Computed values

With r2SCAN, we obtain for TaWMo₂P₄ (tantalum tungsten molybdenum phosphide) in Pmm2 a density of states within about 0.4 eV of the Fermi level of 0.407 states/eV per atom.
Calculations on Zn2SeS in Pmn21 with Stillinger-Weber (force field) yield a volume of 21.4 Å³/atom.
Calculations on ZnSnO₂ (zinc tin oxide) in P4mm (3/3 superlattice) with LDA yield a formation energy of -1.42 eV/atom.
With PBE, we obtain for AlGaPSb in Pm (2/2 superlattice) a mean distance from Ga to its 4 nearest neighbours of 2.548 Å and a mean distance from Al to its 4 nearest neighbours of 2.545 Å.
With PET-OMat-S (machine-learned potential), we obtain for the Th-Sn-Bi compound Th₂Sn₃Bi₃ in R3̄m (2/2 superlattice) a formation energy of -0.37 eV/atom.
Calculations on NaSbSe2 in Pmmn with r2SCAN yield a formation energy of -0.72 eV/atom.
With PBE, we obtain for SrTiO₃ (strontium titanium oxide) in P4mm a volume of 12.3 Å³/atom. As measured, SrTiO3 (Pm-3m) has a volume of 11.85 Å³/atom (diffraction).
With PET-OMAD-S (machine-learned potential), we obtain for In₃AlN₂Sb₂ in Pmm2 a formation energy of 0.05 eV/atom.
With RPBE, we obtain for HgMgSe₂ (mercury magnesium selenide) in P6₃mc an electron effective mass of 0.06 m_e.
Calculations on a two-dimensional crystal of InS (indium sulfide) with RPBE yield an ionization potential of 6.34 eV.
Calculations on the Y-Ag-Sn compound YAgSn in P6₃mc with PBE yield a density of states within about 0.4 eV of the Fermi level of 0.221 states/eV per atom.
Calculations on a two-dimensional crystal of MnBi₂Te₄ (manganese bismuth telluride) (180°-twisted bilayer, Te-on-Bi stacking) with PET-OMat-S+D3(BJ) (machine-learned potential) yield a binding energy of the two layers of 0.373 J/m².
Calculations on LaGe₂ (lanthanum germanide) in P6/mmm with optB88-vdW yield a density of states within about 0.4 eV of the Fermi level of 0.601 states/eV per atom.
With GW (G0W0 from PBEsol), we obtain for rock-salt BaSe in Fm-3m a theoretical band gap of 3.04 eV. In experiments on it, the band gap is 3.42 eV (NaCl type, single crystal, 2 K, indirect, X conduction band to Gamma valence band).
Calculations on the Mn-Fe-Co-Ni compound Mn₂Fe₂CoNi in P4mm (2/2 superlattice) with PBEsol yield a density of states within about 0.4 eV of the Fermi level of 1.219 states/eV per atom, a spin polarisation near the Fermi level of 1.97 % and a largest spin moment on one atom of 3.043 μB.
With rSCAN, we obtain for LaCeBr6 in P-6 a magnetic moment of 0.12 μB/atom.
With PBEsol+D3(BJ), we obtain for MgZnO2 in P3m1 (1 + 1 superlattice) (remark: doubtful) a hole mass (harmonic mean over directions) of 0.743 m_e.
Calculations on Ta₂Nb₂AsP₃ in Cm (1/1 superlattice) with MACE-MPA-0 (machine-learned potential) yield an elastic Debye temperature of 467.8 K.
With rSCAN, we obtain for PtPdTe₂Se₂ in P2 (2/2 superlattice) a theoretical band gap of 0.00 eV.
Calculations on HfZrTaNbS₈ in P2/m (1/1 superlattice) with PBE+D3(BJ) yield a density of 5.595 g/cm³, a mean distance to the nearest neighbour of 2.484 Å, a lattice constant a of 6.011 Å, a lattice constant b of 3.447 Å, a lattice constant c of 11.46 Å and a β of the conventional cell of 90.14 °.
With revTPSS, we obtain for the Ta-Mo-W compound TaMoW₆ in R3̄m (1/1 superlattice) a theoretical band gap of 0.00 eV.
With PBE, we obtain for cubic perovskite SrZrO₃ a theoretical band gap of 3.28 eV.
With PBEsol, we obtain for the Cu-In-Sn compound Cu₂In₅Sn in P4mm a formation energy of 0.04 eV/atom.
With PET-OMat-S (machine-learned potential), we obtain for InGaSb₂ (indium gallium antimonide) in P3m1 (2/2 superlattice) a formation energy of -0.10 eV/atom.